Simulation summary

(10-10) L11 NiCu surface in R-3m, thickness t = 3.6 Å; PBEsol; work function 4.94 eV
NiAs-type AlAs in P63/mmc; PET-OMat-S (machine-learned potential); volume 18.7 Å³/atom [expt.: AlAs (F-43m): volume = 22.67 Å³/atom (diffraction)]
umangite (Cu3Se2), (100) surface plane, thickness t = 12.8 Å; r²SCAN; work function 5.63 eV
(11-20) 2H-AgCoO2 surface in P6_3/mmc, thickness t = 4.3 Å; PBEsol; surface energy 1.60 J/m2